PBEsol gives anti-NiAs-type NbN(10$\bar{1}$0) surface (10.3 Å film) an E$_{surf}$ of 2.6 J m⁻².

PBEsol predicts that HfZrN$_2$(11$\bar{2}$0) surface in P$\bar{6}$m2 (9.4 Å film) has an average nearest-neighbour interatomic distance of 2.169 Å, a slab thickness between the outermost nuclei of 7.856 Å and a shortest nearest-neighbor distance of 2.067 Å.

LDA predicts that MnTe(11$\bar{2}$0) surface in P6$_3$/mmc (6.1 Å film) has a net magnetization of 1.3 μB/atom.

LDA gives a neutral Ti vacancy in Ba$_2$ZrTiO$_6$ in P4mm (40-atom cell) a total spin moment per cell of 4 Bohr magnetons and a max. atomic spin moment m$_s$ of 0.448 Bohr magnetons.

PBE gives ZnIn2 in I4/mcm (remark: without LO-TO splitting) a maximum zone-center phonon frequency (no LO-TO splitting) of 145 cm⁻¹.

LDA predicts that a freestanding sheet of TiS$_2$ in P$\bar{3}$m1 (1 layer) (remark: doubtful: the average over energy may be far from the value at the Fermi level itself, and can even change the other way) has a N(E) within ~0.2 eV of E$_F$ of 0.176 states/eV per atom.

r2SCAN gives the (10-10) surface of wurtzite GaSb in P63mc (11.2 Å film) an E$_{surf}$ of 0.5 J m⁻².

PBEsol predicts that a Zn atom occupying a Cu lattice site in CuP$_2$ in P2$_1$/c (1 in 8) has an energy of substitution of 0.8 eV.

PBE predicts that a N atom occupying an O lattice site (site 2 of 5) in La$_5$YO$_9$ in R3 (1 in 18) has a total spin moment per cell of 1 Bohr magnetons and a max. atomic spin moment m$_s$ of 0.434 Bohr magnetons.

PBE predicts that the (100) surface of tetragonal SrHfO3 in I4/mcm (8.7 Å film) has an E$_{surf}$ of 1.2 J m⁻².

PBEsol predicts that the (11-20) surface of Cd2SSe in P3m1 (4.2 Å film) has a CBM depth below vacuum of 3.8 eV.

HSE06@PBE predicts that WMoSe$_4$ in P$\bar{6}$m2 has a computed largest energy gap near the Fermi level of 1.244 eV and a computed electronic gap between occupied and empty levels of 1.244 eV. In the lab, Mo0.5W0.5Se2 (monolayer, P63/mmc) shows an optical gap of 1.63 eV (monolayer, 12 K, photoluminescence).

PBEsol predicts that a Pb atom occupying an Al lattice site (site 1 of 2) in In$_2$AlN$_2$As in Pm (1 in 4) has a lattice constant a of 6.912 Å, a lattice parameter b of 3.550 Å, a c-axis length of 8.881 Å, an average distance from the dopant site to its 3 nearest neighbors of 2.511 Å and a ΔV/V (per-atom volumes) of 7.330 %.

PBE predicts that brookite TiO$_2$ has a lattice constant a of 5.171 Å, a lattice parameter b of 9.258 Å and a c-axis length of 5.503 Å. Measurements on it find a = 5.138 Å (single crystal, 298 K, single-crystal X-ray diffraction, on the paper's own axes).

PBEsol gives La$_2$ScInO$_6$(010) surface in P2$_1$/c (11.7 Å film) a computed lowest direct bandgap of 2.960 eV.

PBE predicts that a neutral P vacancy (next to 4 In) in AlIn5P2As3Sb in P1 (36-atom cell) has a computed electronic gap between occupied and empty levels of 0.000 eV.

HSE06 gives a substitutional Si impurity in a sheet of C (1 in 32) (remark: doubtful) a valence band maximum below the vacuum level of 4.3 eV.

PBEsol predicts that a (001) film of BaSi (about 10 Å thick) has a work function of 2.6 eV.

PBEsol predicts that B27 TiSi (remark: doubtful: it includes the strain energy of another functional's geometry) has a formation energy of -0.8 eV atom⁻¹. Measurements on it find a formation enthalpy of -159 kJ/mol.

HSE06@PBE gives a freestanding sheet of rhombohedral MoS$_2$ (4 layers) (remark: doubtful) a CBM depth below vacuum of 4.1 eV. When MoS2 (P63/mmc) is measured, the electron affinity is 4 eV.

HSEsol gives a freestanding sheet of β-ZrNCl (3 layers) a CBM depth below vacuum of 4.5 eV.

LDA gives a freestanding sheet of In$_4$TeSe$_2$S in Pm (1 layer) (remark: doubtful) a valence band maximum below the vacuum level of 6.1 eV.

PBE predicts that FePdSi$_2$(001) surface in P2$_1$ (14.0 Å film) (remark: doubtful) has an average nearest-neighbour interatomic distance of 2.349 Å, a slab thickness between the outermost nuclei of 12.76 Å and a shortest nearest-neighbor distance of 2.281 Å.

PBE+D3(BJ) predicts that a freestanding sheet of Nb$_2$S$_3$Te in Pmn2$_1$ (4 layers) has an average nearest-neighbour interatomic distance of 2.513 Å, a vertical height h between the lowest and highest atoms of 22.82 Å and a mean interlayer d-spacing of 6.394 Å.